Simulation summary

D019 trititanium aluminide by GGA-PBEsol → average volume per atom 16.1 Å^3/atom [experimental value: volume 16.72 Å³/atom (300 K, diffraction)]
PtIrGe2 [Pmc21] by GGA-PBE → average volume per atom 16.3 Å^3/atom
In3AlSb4 [Pmm2] by AM05 → average volume per atom 33.6 Å^3/atom
NbTi2ZrB8 [Cmmm] by PET-OMat-S (machine-learned potential) → average volume per atom 9.2 Å^3/atom
MgCr2Se4 [Fd-3m] by PBEsol+U → average volume per atom 22.0 Å^3/atom
W3Ti [Cmmm] by GGA-PBEsol → average volume per atom 15.6 Å^3/atom
Ir3CoC [P4/mmm] by PET-OMat-S (machine-learned potential) → average volume per atom 12.6 Å^3/atom
rocksalt zinc monoxide by GGA-PBEsol → average volume per atom 9.7 Å^3/atom [experimental value: ZnO (P63mc): volume 11.90 Å³/atom (298 K, diffraction)]
ZrGeHf4O12 [I222] by r²SCAN → average volume per atom 22.7 Å^3/atom
LiCl [P63mc] by MACE-MPA-0 (machine-learned potential) → average volume per atom 21.5 Å^3/atom [experimental value: LiCl (Fm-3m): volume 17.00 Å³/atom (diffraction)]
SiC [R-3m] by PET-OMat-S (machine-learned potential) → average volume per atom 11.1 Å^3/atom [experimental value: SiC (24-layer polytype, R3m): volume 10.37 Å³/atom (diffraction)]
Al3In3SbP3As2 [Cm] by GGA-PBE → average volume per atom 26.1 Å^3/atom
Al3Cu [P-3m1] by EAM (force field) → average volume per atom 14.7 Å^3/atom
CuInSe2 (copper indium selenide) [R3m] by GGA-PBEsol → average volume per atom 24.0 Å^3/atom [experimental value: CuInSe2 (I-42d): volume 24.29 Å³/atom (diffraction)]
ZrY2SiO7 [Cm] by DFT-LDA → average volume per atom 14.1 Å^3/atom
CuPt-ordered GaAlAs2 [R3m] by GGA-PBE → average volume per atom 23.8 Å^3/atom